Calculated properties

## AuCs$_{4}$Cl$_{3}$ (Pm$\bar{3}$m, cubic)
DFT (LDA) results
mean electronic relative permittivity: 3.155
long-wavelength refractive index (mean over directions): 1.776
birefringence (extraordinary less ordinary index): 0.000

## Al$_{2}$Ca$_{3}$Te$_{6}$ (R3, rhombohedral)
DFT-PBEsol results
remark: doubtful
mean electronic relative permittivity: 7.410
long-wavelength refractive index (mean over directions): 2.722

## TlCs$_{3}$Cl$_{4}$ (I4/mmm, tetragonal)
r2SCAN+D3(BJ)-ATM results
mean electronic relative permittivity: 2.681
long-wavelength refractive index (mean over directions): 1.637
birefringence (extraordinary less ordinary index): -0.001

## germanium dioxide (C2/c, monoclinic)
DFT-PBEsol results
mean electronic relative permittivity: 3.300
long-wavelength refractive index (mean over directions): 1.817
experiment: GeO2 (P42/mnm): electronic permittivity 4.1 (in the basal plane); GeO2 (amorphous): refractive index 1.606 (fused)

## Sr2MgMoO6 (Fm-3m)
AM05 results
mean electronic relative permittivity: 4.838
long-wavelength refractive index (mean over directions): 2.200
birefringence (extraordinary less ordinary index): 0.000

## InK$_{2}$CsCl$_{6}$ (R3, rhombohedral)
SG4 results
mean electronic relative permittivity: 2.491
long-wavelength refractive index (mean over directions): 1.578
birefringence (extraordinary less ordinary index): -0.005

## Sc$_{4}$Se$_{3}$STe$_{2}$ (C2, monoclinic), ε$_{biax}$ = -2% in the (010) plane
DFT-PBEsol results
remark: doubtful
mean electronic relative permittivity: 12.65
long-wavelength refractive index (mean over directions): 3.557

## Cd$_{2}$BeS$_{3}$ (P$\bar{3}$m1, trigonal)
LDA+U results
remark: doubtful
mean electronic relative permittivity: 10.07
long-wavelength refractive index (mean over directions): 3.174

## PbIn$_{2}$GeI$_{4}$Br$_{2}$ (Cm, monoclinic)
DFT-PBEsol results
remark: doubtful
mean electronic relative permittivity: 7.884
long-wavelength refractive index (mean over directions): 2.808

## Be2CdHgTe4 (I-4)
DFT-PBEsol results
remark: doubtful
mean electronic relative permittivity: 9.519
mean lattice thermal conductivity at 300 K: 3.581 W/(m K)
lattice thermal conductivity across the c axis at 300 K: 3.815 W/(m K)
lattice thermal conductivity along the c axis at 300 K: 3.112 W/(m K)
mean lattice thermal conductivity at 300 K with a single isotope of each element: 3.636 W/(m K)
long-wavelength refractive index (mean over directions): 3.085

## LaHTeS (Pm, monoclinic)
DFT-PBEsol results
mean electronic relative permittivity: 7.531
long-wavelength refractive index (mean over directions): 2.744

## In2P2S2Te5Se (P1), +1% uniaxial strain along [010]
DFT-r2SCAN results
remark: doubtful
mean electronic relative permittivity: 8.142
long-wavelength refractive index (mean over directions): 2.853

## Zn$_{4}$O$_{3}$S (I$\bar{4}$2m, tetragonal)
BLYP results
remark: doubtful
mean electronic relative permittivity: 5.362
long-wavelength refractive index (mean over directions): 2.316

## ZnScAsO (P4/nmm, tetragonal)
DFT-PBEsol results
remark: doubtful
mean electronic relative permittivity: 13.36
long-wavelength refractive index (mean over directions): 3.655

## lead metasilicate (Pm$\bar{3}$m, cubic), ε$_{biax}$ = -1.5% in the (001) plane
DFT-PBEsol results
mean electronic relative permittivity: 6.046
long-wavelength refractive index (mean over directions): 2.459
birefringence (extraordinary less ordinary index): -0.017
experiment: unstrained PbSiO3 (alamosite, P2/c): size of the birefringence 0.021 (single crystal, at 589 nm); unstrained PbSiO3 (phase not stated): refractive index 2.01

## Sn$_{6}$SiO$_{8}$ (F$\bar{4}$3m, cubic), shear strain of +3.38% between the [110] and [001] directions
r2SCAN+D3(BJ)-ATM results
mean electronic relative permittivity: 4.936

## Ag$_{2}$MgSiSSe$_{3}$ (Cm, monoclinic)
DFT-PBEsol results
remark: doubtful
mean electronic relative permittivity: 7.241
long-wavelength refractive index (mean over directions): 2.691

## Sr3La3P3Te2Se (Cm)
DFT-r2SCAN results
mean electronic relative permittivity: 7.628
long-wavelength refractive index (mean over directions): 2.762

## CdZn$_{3}$Be$_{2}$SeS$_{3}$Te$_{2}$ (P1, triclinic)
DFT-PBEsol results
mean electronic relative permittivity: 7.164
long-wavelength refractive index (mean over directions): 2.677

## orthorhombic potassium niobate
DFT (LDA) results
mean electronic relative permittivity: 5.386
long-wavelength refractive index (mean over directions): 2.321
experiment: electronic permittivity 4.69, refractive index 2.3

## Ca3Ta2O8 (R-3m)
r2SCAN+D3(BJ) results
mean electronic relative permittivity: 3.405
long-wavelength refractive index (mean over directions): 1.845
birefringence (extraordinary less ordinary index): 0.039

## AgZn3InS5 (P1), at 1 GPa
DFT-PBEsol results
remark: doubtful
mean electronic relative permittivity: 6.720
long-wavelength refractive index (mean over directions): 2.592
experiment: AgZn3InS5 (hexagonal) at ambient pressure: refractive index 2.5 (at 532 nm, along c)

## AgInSe2O8 (C2/m)
DFT-PBEsol results
remark: doubtful
mean electronic relative permittivity: 3.870
long-wavelength refractive index (mean over directions): 1.967

## InGaSc$_{3}$N$_{5}$ (Imm2, orthorhombic)
DFT-PBEsol results
remark: doubtful
mean electronic relative permittivity: 10.14
long-wavelength refractive index (mean over directions): 3.184